With GGA-PBEsol, we obtain for Cu₂Li₂MoO₄ (C2/m) a V/N of 9.8 Å^3/atom.

With r²SCAN, we obtain for Ta2Mn3Al (P4/mmm) a V/N of 14.7 Å^3/atom.

With GGA-PBEsol, we obtain for Ba₂TiSnO₆ (P4/mmm) ([001] axis strained uniaxially by +0.75%) a V/N of 13.3 Å^3/atom.

With GGA-PBEsol, we obtain for Sc₃In₃Sb₂S₄ (P1̄) a V/N of 23.3 Å^3/atom.

With GGA-PBEsol, we obtain for Al₄BN₄P (R3m) (at a pressure of 1 GPa) a V/N of 10.8 Å^3/atom.

With SevenNet-0 (machine-learned potential), we obtain for Sc₂CrAg (P4/mmm) a V/N of 18.8 Å^3/atom.

As measured, unstrained PbTe (Fm-3m) has a volume of 33.60 Å³/atom (diffraction). With LDA, we obtain for PbTe (P63/mmc) (+1% uniaxial strain along [0001]) a V/N of 33.5 Å^3/atom.

With r²SCAN, we obtain for Hf₄InGa (Cmmm) a V/N of 20.8 Å^3/atom.

With rev-vdW-DF2, we obtain for N (Immm) (at a pressure of 4.5 GPa) a V/N of 14.1 Å^3/atom.

Calculations on Tl₂SnF₆ (Fm3̄m) with SevenNet-l3i5 (machine-learned potential) yield a V/N of 19.6 Å^3/atom.

Calculations on Lu2Rh5B4 (Fmmm) with SOGGA11 yield a V/N of 13.5 Å^3/atom.

Calculations on Ta2W3 (I4/mmm) with HSE06 yield a V/N of 16.6 Å^3/atom.

With r²SCAN, we obtain for CaYZn₂Ga₂ (P3̄m1) (+2% (0001) biaxial strain) a V/N of 21.3 Å^3/atom.

With r²SCAN+D3(BJ), we obtain for C14H12N2Te4 (P-1) (at 2 GPa) a V/N of 11.5 Å^3/atom.

Calculations on Mg₅Zr₄ (I4/mmm) (+1% (110) biaxial strain) with r²SCAN+D3(BJ) yield a V/N of 22.5 Å^3/atom.

Calculations on Gd₃FeIn (Pm3̄m) with r²SCAN (remark: doubtful) yield a V/N of 27.8 Å^3/atom.

Calculations on Zr₂AuAl (I4/mmm) with r²SCAN (remark: doubtful) yield a V/N of 19.2 Å^3/atom.

With SG4, we obtain for PbGe3C2 (P3m1) a V/N of 17.5 Å^3/atom.

Calculations on BaPbHgO2Cl2 (Cm) with r²SCAN yield a V/N of 23.6 Å^3/atom.

When ScP (Fm-3m) is measured, the volume is 18.74 Å³/atom (diffraction). Calculations on rock-salt ScP with HSE06 yield a V/N of 18.7 Å^3/atom.

Calculations on C₇H₃F₂As (P2₁/m) with r²SCAN+D3(BJ) yield a V/N of 13.3 Å^3/atom.

With r²SCAN, we obtain for SrNi2P2 (I4/mmm) (-1.2% biaxial strain in the (110) plane) a V/N of 16.6 Å^3/atom.

Experiment gives unstrained WC (P-6m2) a volume of 10.38 Å³/atom (300 K, diffraction). With r²SCAN+SOC, we obtain for hexagonal WC ([11̄00] axis strained uniaxially by -1.2%) a V/N of 10.3 Å^3/atom.

With GGA-PBEsol, we obtain for MnTaO₄ (P2/c) a V/N of 10.8 Å^3/atom.

Calculations on Sn4SSe2Te (P4/mmm) with r²SCAN yield a V/N of 27.9 Å^3/atom.

With PET-OMat-S (machine-learned potential), we obtain for K2FeSe2 (Ibam) a V/N of 29.9 Å^3/atom.

Measurements on RbLaSe2 (R-3m) find a volume of 33.60 Å³/atom (153 K, diffraction). With PBEsol+D3, we obtain for RbLaSe₂ (R3̄m) a V/N of 32.8 Å^3/atom.

Calculations on HgZn₄Se₂Te₃ (R3m) with GGA-PBEsol yield a V/N of 27.0 Å^3/atom.

Experiment gives CO2 (Pa-3) a volume of 14.82 Å³/atom (150 K, diffraction). Calculations on CO₂ (Fm3̄m) with r²SCAN yield a V/N of 7.4 Å^3/atom.

Calculations on Ni3Pt5Si4 (I-42m) (I-42m order with 42% unlike pairs) with LDA yield a V/N of 13.9 Å^3/atom.

With HSE06, we obtain for KFeO₆Br (P312) (at a pressure of 5 GPa) a V/N of 12.7 Å^3/atom.

Calculations on HfCuSi₂ (P4/nmm) with MS0 yield a V/N of 14.9 Å^3/atom.